Computed values

When P2TeO8 (space group Pnnm) (initial structure: P21/c) is calculated with PBE+D3(BJ), the atomic volume is 12 A^3/atom.

When ordered W0.75Mo0.25O3 (space group I4mm) (+0.8% axial strain in the [001] direction) is calculated with r2SCAN meta-GGA, the atomic volume is 14 A^3/atom.

We ran EAM (force field) on TaCo2 (space group Fd-3m) (-0.5% biaxial strain in the (111) plane) and found that its atomic volume is 13 A^3/atom. As measured, unstrained TaCo2 (Fd-3m) has a volume of 12.59 Å³/atom (diffraction).

When Li8SiGeO8 (space group Amm2) is calculated with GGA-PBEsol, the atomic volume is 9 A^3/atom.

We ran GGA-PBE on WVTi2Si8 (space group C222) ((001)-plane biaxial strain: -2%) and found that its atomic volume is 13 A^3/atom.

When In3BAs4 (space group Pm) (+3% uniaxial strain along [010]) is calculated with GGA-PBE, the atomic volume is 26 A^3/atom.

When Bi2LiNaO6 (space group Cmmm) is calculated with MACE-MPA-0 (machine-learned potential), the atomic volume is 14 A^3/atom.

When ordered Hf0.5Ti0.5O2 (space group P-4m2) is calculated with r2SCAN meta-GGA, the atomic volume is 10 A^3/atom.

We ran r2SCAN meta-GGA on Al3In3PAs5 (space group P3m1) and found that its atomic volume is 25 A^3/atom.

When Nb3Zr (space group Cmmm) ((001)-plane biaxial strain: +1.2%) is calculated with GGA-PBEsol, the atomic volume is 19 A^3/atom.

When cubic perovskite lead hafnate (initialized in Pm-3m symmetry) is calculated with DFT-LDA, the atomic volume is 14 A^3/atom. When PbHfO3 (Pbam) is measured, the volume is 14.10 Å³/atom (100 K, diffraction).

We ran GGA-PBEsol on ZrHfSr2N4 (space group C2/m) (+3% axial strain in the [100] direction) and found that its atomic volume is 14 A^3/atom.

When AlGaInP3 (space group Cm) is calculated with GFN1-xTB (tight binding), the atomic volume is 23 A^3/atom.

We ran BLYP on ZnCd4SeS4 (space group Cm) and found that its atomic volume is 26 A^3/atom.

We ran DFT-LDA on Zr2BaSrO6 (space group P4/mmm) and found that its atomic volume is 14 A^3/atom.

When NbP (niobium phosphide) (space group P-6m2) ((0001)-plane biaxial strain: -0.75%) is calculated with GGA-PBE, the atomic volume is 16 A^3/atom.